3C-SiC
functional: DFT-LDA
volume: 10 Å³ per atom
experimental value: volume 10.35 Å³/atom (diffraction)

NiAs-type BaO (space group P63/mmc), -1.2% uniaxial strain along [1-100]
functional: WC
lowest optical phonon at the zone centre (negative if imaginary): 84.52 cm⁻¹